Simulation summary

C (Fd-3m) was studied in DFT-LDA, where its average volume per atom equals 5.5 Å³/atom. In the lab, it shows a volume of 5.67 Å³/atom (303 K, diffraction).